Computed values

CsNa2P (space group Pmmn, No. 59) by AM05 => hole eff. mass (directional harmonic avg.) 1.180 m₀, GH 8.01 GPa, aggregate Young's modulus Y (VRH) 20.42 GPa, Poisson's ratio (Hill) 0.275, longitudinal sound velocity vl (polycrystalline) 3.071 km/s
ZrNbTi2Si4 (space group Pm, No. 6) by PET-OMAD-S (machine-learned potential) => bulk modulus B 149 GPa
Y2PdGe (space group Amm2, No. 38) by DFT (r2SCAN) => heat of formation -0.99 eV per atom
ScAlN2 (space group P3m1), -2.4% biaxial strain in the (0001) plane, other dimensions held by WC => theoretical E_gap 2.89 eV
Zr3TaC2N2 (space group R-3m, No. 166), ε_biax = +3% in the (0001) plane by PET-OMat-S (machine-learned potential) => strain energy per atom 29.32 meV per atom, half-trace of the in-plane stress tensor (compression negative) 12.55 GPa
BaSrZr2O6 (space group Imm2, No. 44) by DFT-PBEsol => mean atomic volume 14.1 Å³/atom
AgLa (space group Pm-3m, No. 221) by DFT (r2SCAN) => mean atomic volume 27.8 Å³/atom [experiment: volume 26.58 Å³/atom (diffraction)]
LiRuF6 (space group R-3, No. 148) by PBEsol+DMFT => theoretical E_gap 2.12 eV
MoRh2Cu (space group I4/mmm, No. 139) by DFT (r2SCAN) => mass density 11.15 g/cm3, average nearest-neighbor distance 2.655 Å, mean bond length at the Mo site for 12-fold coordination 2.681 Å
Ir2SbAsSe2 (space group P21), -1.5% uniaxial strain along [001] by DFT (r2SCAN) => ε(0) 19.8
ZrAu (space group P4/mmm, No. 123), lattice parameters set to TiAu values by N12 => ρ0λ within the basal plane 5.323 10⁻¹⁶ Ω m², product of resistivity and electron mean free path along the c direction 7.318 10⁻¹⁶ Ω m²
Pd2FeAu (space group P4/mmm, No. 123) by EAM (force field) (remark: without LO-TO splitting) => ω_max(Γ) 228 cm-1